Simulation summary

According to CHGNet 0.3.0+D3(BJ) (machine-learned potential), CoAgO$_2$ (space group R-3m) (under uniaxial strain of +1.5% in the [0001] direction) has an E$_{strain}$ of 1.725 meV per atom and a stress along the uniaxial loading direction (positive for tension) of 3.026 GPa.
At the WC level, HfZrSr$_2$O$_6$ (space group Pmm2) (remark: doubtful) shows a hole conductivity effective mass (directional harmonic mean) of 1.384 mₑ.
At the DFT-PBEsol level, BiSrCa (space group Imm2) shows a calculated energy gap of 0.00 eV.
At the PBE+D3(BJ) level, PtHfSe$_4$ (space group P-3m1) shows a lowest zone-center optical phonon frequency (negative if imaginary) of 29.05 cm-1.
At the GFN1-xTB (tight binding) level, PdNi3Si4 (space group Pm) (+1.5% biaxial strain in the (001) plane) (remark: doubtful: it relaxed to a cell whose proportions differ from the given one's by over 8%) shows a mean atomic volume of 14.5 Å³ per atom.
At the DFT-PBEsol level, Ti$_2$TaHfSi$_4$ (space group Pmmm) shows a calculated energy gap of 0.00 eV.
At the SevenNet-0 (machine-learned potential) level, AgCaAs (space group P6$_3$/mmc) shows a compression modulus of 55 GPa.
At the PET-MAD-S 1.6 (machine-learned potential) level, AlGa$_3$Sc$_4$N$_8$ (space group P-4) shows a compression modulus of 163 GPa.
According to PW91, body-centered cubic Ag has a mean atomic volume of 17.9 Å³ per atom. Measurements on Ag (Fm-3m) find a volume of 17.06 Å³/atom (diffraction).
At the DFT-PBEsol level, MnSnNP (space group P3m1) (+0.5% uniaxial strain along [1-100]) shows a magnetic moment of 0.48 μB per atom.
At the PBE+D2 level, Ge$_4$N$_4$OS (space group Cm) (under uniaxial strain of +2% in the [010] direction) (remark: doubtful) shows a hole conductivity effective mass (directional harmonic mean) of 2.116 mₑ.
According to DFT-PBE, Cr2WHfN4 (space group P3m1) (remark: doubtful) has a density of states within about 0.4 eV of the Fermi energy of 0.545 states/eV per atom.